At the rev-vdW-DF2, Reuss's bound, as under hydrostatic pressure level, BaZnF4 in Cmc21 shows a bulk modulus of 54 GPa.
According to SCAN, ceria (CeO2) in No. 225 has a bulk modulus of 191 GPa. Experimentally, it has a bulk modulus of 204 GPa (fluorite, 300 K).